{"compound": "dilithium hydrogen phosphate", "space_group": "#62", "method": "HSE06", "calculated minimum direct energy gap [eV]": 7.20}
{"compound": "LiAuAs", "space_group": "F-43m", "method": "r2SCAN", "magnetic moment [μ_B/atom]": 0.00}
{"compound": "Na3AgSn2O6", "space_group": "C2/m", "method": "r2SCAN", "rigidity modulus [GPa]": 51, "Young's modulus E [GPa]": 130}
{"compound": "gallium phosphate", "space_group": "#74", "method": "r2SCAN", "cell volume per atom [Å³ per atom]": 11.7, "measured": "GaPO4 (P3121): volume 12.60 Å³/atom (173 K, diffraction)"}
{"compound": "TiRhAu2", "space_group": "Pmmn", "method": "r2SCAN", "D_calc [g/cm3]": 14.29, "atomisation energy per atom [eV/atom]": 4.67, "density of states at the Fermi level [per eV per atom]": 0.689}
{"compound": "FeO", "space_group": "C2/c", "method": "r2SCAN+U", "μ0M [T]": 0.00, "min(E_non-FM) − EFM [meV per magnetic atom]": -26}
{"compound": "rubidium germanium bromide", "space_group": "#148", "method": "r2SCAN+rVV10", "cell volume per atom [Å³ per atom]": 36.9, "measured": "RbGeBr3 (Pna21): volume 34.80 Å³/atom (diffraction)"}
{"compound": "MoNb4Sb2Te2", "space_group": "#12", "method": "r2SCAN+rVV10", "D_calc [g/cm3]": 8.36, "energy relative to the most stable decomposition products [meV atom⁻¹]": 68, "atomisation energy per atom [eV/atom]": 5.16, "density of states at the Fermi level [per eV per atom]": 0.53}
{"compound": "Zn2FeTaO6", "space_group": "R3", "method": "r2SCAN+U", "magnetic moment [μ_B/atom]": 0.00}
{"compound": "Li3CoO4", "space_group": "P-1", "method": "r2SCAN+U", "magnetic moment [μ_B/atom]": 0.00}
{"compound": "BiScO4", "space_group": "Cmmm", "system": "start: r²SCAN", "method": "GW (G0W0@r2SCAN)", "calculated band-gap energy [eV]": 1.92}
{"compound": "NaBeBr3", "space_group": "C2/c", "method": "r2SCAN+rVV10", "D_calc [g/cm3]": 3.52, "energy relative to the most stable decomposition products [meV atom⁻¹]": 23, "atomisation energy per atom [eV/atom]": 3.27}